First-principles data

At the rVV10 level, Te2SbAsCl2 (No. 8) (in the Te2BiAsCl2 lattice) shows a calculated E$_{g}$ (direct) of 0.648 eV.
At the DFT-r2SCAN level, BiNbO4 (Cmc21) shows a cell volume per atom of 14 Å³ per atom. Experimentally, BiNbO4 (P-1) has a volume of 13.55 Å³/atom (diffraction).
According to DFT (LDA), orthorhombic In$_{3}$Se (Imm2) (remark: doubtful: it includes the strain energy of another functional's geometry) has a heat of formation of -0.2 eV per atom.
According to DFT-HSE06, orthorhombic Sc$_{3}$InGaN$_{5}$ (Imm2) (biaxial ε$_{∥}$ = -1.5%, (001) plane) has a cell volume per atom of 11 Å³ per atom.
At the r²SCANh level, monoclinic KRbCd$_{2}$Ir$_{2}$Cl$_{12}$ (C2) (+2% [100] uniaxial strain) shows a calculated E$_{g}$ (direct) of 3.488 eV.
At the DFT-HSE06 level, rhombohedral Mg$_{2}$ScVO$_{6}$ (R3) (remark: doubtful: it includes the strain energy of another functional's geometry) shows a heat of formation of -2.9 eV per atom.
At the DFT-PBEsol level, Hf3Co2Ni2Si5 (Pmm2) (at 12 GPa) shows a DOS within ~0.4 eV of E$_{F}$ of 0.578 states/eV per atom.
According to MS1, orthorhombic Mn$_{3}$AlB$_{4}$ (Pmmm) has a DOS within ~0.2 eV of E$_{F}$ of 0.244 states/eV per atom, a spin polarization near the Fermi level of -1.56 % and a largest single-site spin moment (m$_{max}$) of 1.819 μ_B.
According to DFT-r2SCAN, rhombohedral PbFe$_{2}$ZrO$_{6}$ (R32) has a heat of formation of -1.9 eV per atom.
At the DFT-PBEsol level, tetragonal NiAl$_{7}$ (I4/mmm) shows a cell volume per atom of 15 Å³ per atom.
According to DFT-PBEsol, hexagonal TlHgNO$_{3}$Cl$_{2}$ (P6$_{3}$/mmc) has a calculated band gap E$_{g}$ of 3.0 eV.
According to PET-OMat-S (machine-learned potential), monoclinic CdZn$_{5}$STe$_{3}$Se$_{2}$ (Pm) has a cell volume per atom of 27 Å³ per atom.
According to PET-OMat-S (machine-learned potential), orthorhombic FeCo$_{7}$ (Fmmm) has a lowest Γ-point phonon frequency excluding acoustic modes (imaginary reported as negative) of 132.5 cm⁻¹.
According to optB88-vdW, Nb4SiC5 (R3m) has a DOS within ~0.2 eV of E$_{F}$ of 0.664 states/eV per atom.
According to optPBE-vdW, 1T-zirconium(IV) telluride (under +2.4% shear between [11$\bar{2}$0] and [1$\bar{1}$00]) has a DOS within ~0.2 eV of E$_{F}$ of 0.304 states/eV per atom, an average electron speed at the Fermi level of 4.057 10⁵ m/s, a ΔE vs. the undeformed cell of 1.637 meV per atom and a shearing stress of 0.662 GPa.
At the DFT-PBEsol level, B5AlN4As2 (R3) (remark: doubtful: two programs disagree under PBEsol) shows an electron band mass of 0.93 m0.
At the DFT-r2SCAN level, orthorhombic SrNiIn (Pnma) shows a DOS within ~0.4 eV of E$_{F}$ of 0.642 states/eV per atom.
According to PBEsol+DMFT, MgV2O4 (Cmcm) (remark: not the ground state) has a largest persistent d-electron local moment in the paramagnet of 1.588 μ_B, a max. d-shell μ$_{inst}$ of 2.033 μ_B and a quasiparticle mass enhancement of 4.338.
At the DFT-r2SCAN level, Sr2Pt4Si3 (I-4m2) shows a unit-cell edge length a of 4.178 Å, a unit cell dimension c of 20.11 Å, a theoretical density of 9.838 g/cm3, a mean NN distance of 2.604 Å, a min. Si–1NN distance of 2.405 Å and a distance from Si to its farthest first-shell neighbor of 2.530 Å.
At the BLYP level, tetragonal Ba$_{4}$SnH$_{10}$ (I4/m) shows a calculated band gap E$_{g}$ of 1.5 eV.
At the DFT-PBEsol level, YCuF6 (R-3) (remark: without LO-TO splitting) shows an ω$_{max}$(Γ) of 563 cm⁻¹.
According to PBEsol+DMFT, cubic Co$_{4}$CuSe$_{8}$ (F$\bar{4}$3m) (biaxial ε$_{∥}$ = -0.5%, (111) plane) has a largest persistent d-electron local moment in the paramagnet of 0.098 μ_B, a max. d-shell μ$_{inst}$ of 1.356 μ_B and a quasiparticle mass enhancement of 1.155.
At the rMS-RPBEl level, tetragonal ordered Tl$_{2}$Se$_{2.5}$Te$_{0.5}$ (I4/m) (under 1.5 GPa pressure) shows a DOS within ~0.2 eV of E$_{F}$ of 0.508 states/eV per atom.
At the MVS level, SnZn5Se2Te4 (P3m1) shows a direction-averaged hole mass m$_{h}$ (harmonic mean) of 0.403 m0.